rhombohedral InAlP$_2$ (R3m, rhombohedral), at the lattice parameters of GaAlP$_2$; HSE06@PBE; calculated min. direct gap 3.015 eV [measured: In0.5Al0.5P (zincblende random alloy, F-43m): smallest direct gap 2.6 eV (film, low-temperature optical absorption)]
Ga4PAs3 (P3m1), at 3 GPa; GGA-PBE; m$_e$* 0.09 mₑ [measured: GaP0.25As0.75 (alloy, F-43m): electron mass 0.15 m_e (5.7e+18 carriers per cm³, 300 K, n-type, reflectivity and Faraday rotation)]
spinel ZnIn$_2$O$_4$ (Fd$\bar{3}$m, cubic); PET-OMat-S (machine-learned potential); lowest optical-branch frequency at the BZ center (negative for an imaginary mode) 75.71 cm⁻¹
trigonal LaNdO$_3$ (P3m1, trigonal), -0.8% isotropic strain within the (0001) plane; LDA; volume per atom 15 A^3/atom
InAlO3 (Cm), +1% biaxial strain in the (010) plane; GGA-PBE; volume per atom 12 A^3/atom
monoclinic CdZn$_3$O$_4$ (Pm, monoclinic), biaxially strained by +3% in the (001) plane, cell otherwise fixed; HSE; calculated band-gap energy 1.8 eV [measured: CdZn3O4 (alloy, P63mc): band gap 2.46 eV (film, near-band-edge luminescence)]
trigonal Ge$_2$Bi$_2$Te$_5$; r2SCAN+rVV10; volume per atom 31 A^3/atom
TiSSe, sheet; r²SCAN; a-axis length 3.487 angstrom; unit-cell parameter b 6.046 angstrom; average distance from each atom to its closest neighbor 2.459 angstrom; thickness d from the bottommost to the topmost atom 3.100 angstrom; d$_{min}$(Se–first shell) 2.557 angstrom; distance from selenium to the furthest atom in its first coordination sphere 2.570 angstrom